First-principles data

Ti6ZnAs2 (P31m) by DFT (r2SCAN) -> lattice constant a 6.884 Å, lattice constant c 3.518 Å
ilmenite CdSnO3, Sb_Cd center, substituted fraction x = 1/8 by DFT (r2SCAN) -> lattice constant a 5.496 Å, lattice constant c 15.26 Å, mean distance from the doped site to its 6 nearest neighbours 2.371 Å, change in volume per atom 2.320 %
ScGaAl6N8 (No. 6) by DFT (r2SCAN) -> lattice constant a 5.041 Å, lattice constant b 3.161 Å, lattice constant c 11.02 Å
Ta4SnC2P, (11-20) film, ~8 Å thick, indexed on the ordered crystal's axes by DFT-PBEsol -> lattice constant a 5.611 Å, lattice constant b 12.62 Å, mean distance to the nearest neighbour 2.266 Å, height between the outermost atoms 6.886 Å
In5Al2As7 (I-4m2), Hg substituting for In (site 1 of 3), 1 in 10 by DFT (r2SCAN) -> lattice constant a 4.200 Å, lattice constant c 42.40 Å, mean distance from the doped site to its 4 nearest neighbours 2.636 Å, change in volume per atom -0.112 %
NbSn4S6Se4 (No. 156), Br_S center (site 2 of 6), substituted fraction x = 1/24 by r2SCAN+D3(BJ) -> lattice constant a 3.677 Å, lattice constant c 30.37 Å, mean distance from the doped site to its 3 nearest neighbours 2.838 Å, change in volume per atom 0.944 %
In2AlAs2Sb (No. 119), Se_As center, substituted fraction x = 1/10 by DFT (r2SCAN) -> lattice constant a 4.339 Å, lattice constant c 18.39 Å, mean distance from the doped site to its 4 nearest neighbours 2.700 Å, change in volume per atom 1.482 %
ordered ZnS0.5Se0.5 (No. 8), P_S center (site 1 of 3), substituted fraction x = 1/9 by DFT (r2SCAN) -> lattice constant a 6.761 Å, lattice constant b 3.904 Å, lattice constant c 19.34 Å, mean distance from the doped site to its 4 nearest neighbours 2.310 Å, change in volume per atom 0.040 %
CoMnO3 (No. 148) by DFT (r2SCAN) -> lattice constant a 4.903 Å, lattice constant c 13.64 Å; vs experiment: a = 4.933, c = 13.71 Å (ilmenite, 298 K)
PtAuGa2 (No. 164), Si_Ga center, with 8.33% silicon by DFT (r2SCAN) -> lattice constant a 3.877 Å, lattice constant c 5.423 Å, mean distance from the doped site to its 6 nearest neighbours 2.499 Å, change in volume per atom -1.340 %
ZrTiSnS6 (P3m1) by r2SCAN+D3(BJ) -> lattice constant a 3.589 Å, lattice constant c 17.46 Å
FeNi6 (I4/mmm), Li substituting for Ni (site 3 of 3), 3.33% Li by DFT-PBEsol -> lattice constant a 2.454 Å, lattice constant c 24.39 Å, mean distance from the doped site to its 12 nearest neighbours 2.460 Å, change in volume per atom 0.027 %
Cd3ZnS3Te (No. 160) by DFT (r2SCAN) -> lattice constant a 8.345 Å, lattice constant c 10.37 Å
Hf3STe5 (No. 156), As_Te center (site 5 of 5), substituted fraction x = 1/20 by r2SCAN+D3(BJ) -> lattice constant a 3.890 Å, lattice constant c 19.77 Å, mean distance from the doped site to its 3 nearest neighbours 2.666 Å, change in volume per atom -1.720 %
BaB2VO6 (No. 148), Al_B center, substituted fraction x = 1/8 by DFT (r2SCAN) -> lattice constant a 4.947 Å, lattice constant c 17.32 Å, mean distance from the doped site to its 3 nearest neighbours 1.816 Å, change in volume per atom 3.817 %
Zr2N (No. 164) by DFT (r2SCAN) -> lattice constant a 3.288 Å, lattice constant c 5.259 Å, density 6.627 g/cm³, mean distance to the nearest neighbour 2.281 Å, shortest distance between two atoms 2.281 Å
pyroxene-type BiGaO3, Zn_Bi center, substituted fraction x = 1/8 by DFT (r2SCAN) -> lattice constant a 5.395 Å, lattice constant b 5.114 Å, lattice constant c 9.916 Å, mean distance from the doped site to its 4 nearest neighbours 2.048 Å, change in volume per atom -1.743 %
Sc6BSe5 (No. 12) by DFT (r2SCAN) -> lattice constant a 6.623 Å, lattice constant b 11.44 Å, lattice constant c 6.602 Å
SrAgCu2 (No. 160) by DFT (r2SCAN) -> lattice constant a 4.318 Å, lattice constant c 16.07 Å, density 6.192 g/cm³, mean distance to the nearest neighbour 2.687 Å, shortest distance between two atoms 2.501 Å
VCrFeGa (No. 216), Zn_Ga center, substituted fraction x = 1/8 by DFT (r2SCAN) (remark: doubtful) -> lattice constant a 5.843 Å, mean distance from the doped site to its 8 nearest neighbours 2.533 Å, change in volume per atom 0.480 %
wurtzite-derived Mg2PN3, Sb_Mg center, substituted fraction x = 1/16 by hybrid DFT (HSE06) -> lattice constant a 9.747 Å, lattice constant b 5.692 Å, lattice constant c 4.775 Å, mean distance from the doped site to its 4 nearest neighbours 2.401 Å, change in volume per atom 2.722 %
Sr2NiZn3Ga4 (No. 21), Hg_Ga center (site 1 of 3), substituted fraction x = 1/12 by DFT (r2SCAN) -> lattice constant a 6.149 Å, lattice constant b 6.140 Å, lattice constant c 10.49 Å, mean distance from the doped site to its 4 nearest neighbours 2.704 Å, change in volume per atom 1.270 %
Hg3SSe2 (Cmc21) by DFT (r2SCAN) -> lattice constant a 12.94 Å, lattice constant b 7.462 Å, lattice constant c 7.049 Å, density 7.728 g/cm³, mean distance to the nearest neighbour 2.603 Å, shortest distance between two atoms 2.569 Å
Y2CuGe6 (No. 38) by DFT-PBEsol -> lattice constant a 4.043 Å, lattice constant b 3.984 Å, lattice constant c 21.17 Å, density 6.595 g/cm³, mean distance to the nearest neighbour 2.538 Å, shortest distance between two atoms 2.302 Å; vs experiment: a = 4.107, b = 3.995, c = 20.937 Å (polycrystal, powder X-ray diffraction, on the paper's own axes)